Simulation summary

With r2SCAN, we obtain for Co substituting for Cu in LaCuO3 in R-3c (1 in 8) a cell parameter a of 5.502 Å, a cell parameter along the c axis of 13.16 Å, a mean dopant–neighbour distance over the 6 closest atoms of 1.929 Å and a relative variation of the volume per atom of 0.397 %. With PBEsol, we obtain for a (100) film of ScCoC2 (about 12 Å thick) a cell parameter a of 3.326 Å, a b of 7.104 Å, an average nearest-neighbor distance ⟨dNN⟩ of 1.737 Å and a thickness t measured between outermost atomic centres of 10.03 Å. Calculations on Ba2Fe2OSe2F2 in I4/mmm, #139 with PBEsol yield a cell parameter a of 4.109 Å, a cell parameter along the c axis of 19.50 Å, a mass density of 6.033 g/cm³, an average nearest-neighbor distance ⟨dNN⟩ of 2.432 Å and a shortest interatomic contact of 2.055 Å. In the lab, it shows a = 4.195, c = 19.522 Å (293 K, diffraction). With HSE06+D3, we obtain for Hf2PtSe4Te2 in Cm a cell parameter a of 19.04 Å, a b of 3.804 Å, a cell parameter along the c axis of 6.392 Å, a mass density of 8.060 g/cm³, an average nearest-neighbor distance ⟨dNN⟩ of 2.606 Å and a β (conventional cell) of 91.21 degrees. With r2SCAN, we obtain for Al replacing Ga (6-fold site) in gallium(III) oxide in P6_3/mmc, #194 (site fraction 1/16) a cell parameter a of 3.148 Å, a cell parameter along the c axis of 11.88 Å, a mean dopant–neighbour distance over the 6 closest atoms of 1.998 Å and a relative variation of the volume per atom of -0.617 %. With r2SCAN, we obtain for Ge replacing Ga in GaAl2BAs4 in Pmm2, #25 (site fraction 1/4) a cell parameter a of 3.824 Å, a b of 7.806 Å, a cell parameter along the c axis of 5.503 Å, a mean dopant–neighbour distance over the 4 closest atoms of 2.524 Å and a relative variation of the volume per atom of 0.709 %. With PBEsol, we obtain for Sn replacing Al in UPd5Al2 in I4/mmm, #139 (dopant: Sn, 12.5%) a cell parameter a of 4.148 Å, a cell parameter along the c axis of 14.75 Å, a mean dopant–neighbour distance over the 12 closest atoms of 2.785 Å and a relative variation of the volume per atom of 1.477 %. With r2SCAN, we obtain for Ba2AuAg3Sn4 in C222, #21 a cell parameter a of 6.800 Å, a b of 6.838 Å and a cell parameter along the c axis of 11.49 Å.